| formula | space group | system | measured | method | remark | result |
|---|---|---|---|---|---|---|
| Al<sub>2</sub>AsSb | #160 | (10-10) plane strained biaxially by +2.4% | - | LDA | doubtful: the gap is so narrow that the bands may be crossed or inverted | calculated band gap 0.05 eV |
| Mg2Zn3O5 | R3m | - | - | MACE-MPA-0 (machine-learned potential) | - | formation energy -2.04 eV/atom |
| AgInI<sub>2</sub> | - | two-dimensional crystal, uniaxial ε = +1.6% along the shortest lattice translation | - | LAK | doubtful: the k-points may have missed a band edge, or a crossing of bands | mean electron effective mass 0.54 m_e |
| Bi<sub>3</sub>Ge | #8 | - | - | PBE | - | volume 32.5 Å³/atom |
| BaSnP<sub>2</sub>O<sub>8</sub> | #12 | - | optical gap = 3.65 eV (UV absorption edge, UV-Vis absorption) | LAK | - | calculated band gap 4.88 eV |
| B1 InN | - | - | InN (P63mc): volume = 15.39 Å³/atom (diffraction) | LDA | - | volume 12.4 Å³/atom |
| MgLa4V3O12 | P-1 | - | - | r2SCAN | - | largest spin moment on one atom 1.800 μB |
| NaNO<sub>2</sub> | #44 | - | optical gap = 3.14 eV (single crystal, 298 K, approximate, optical absorption edge) | PBEsol+D3(BJ) | - | calculated band gap 2.41 eV |
| NiPS<sub>3</sub> | #12 | (001) plane strained biaxially by +1.5% | - | r2SCAN+rVV10 | - | net magnetic moment 0.00 μB/atom |
| TiGePTe<sub>2</sub> | - | two-dimensional crystal | - | rev-vdW-DF2 | doubtful | work function 4.62 eV |
| InScN<sub>2</sub> | #123 | - | - | LDA | - | calculated band gap 0.60 eV |
| RuW7 | Im-3m | +1.6% uniaxial strain along [111] | - | PBE | - | volume 16.0 Å³/atom |
| WS2 | - | sheet, +2% biaxial strain in its plane | - | PBE | - | work function 5.68 eV |
| fluorite-type CoSi<sub>2</sub> | #225 | (110) plane strained biaxially by +0.8% | - | PET-MAD-S 1.6 (machine-learned potential) | - | lowest optical phonon at the zone centre (negative if imaginary) 292.9 cm⁻¹ |
| TiWMoAl | #216 | - | - | PBEsol | - | density of states within about 0.2 eV of the Fermi level 1.032 states/eV per atom; mean Fermi velocity 2.499 10⁵ m/s |
| RuFeAl2 | P4/mmm | at 2 GPa | - | PBEsol | doubtful | net magnetic moment 0.21 μB/atom |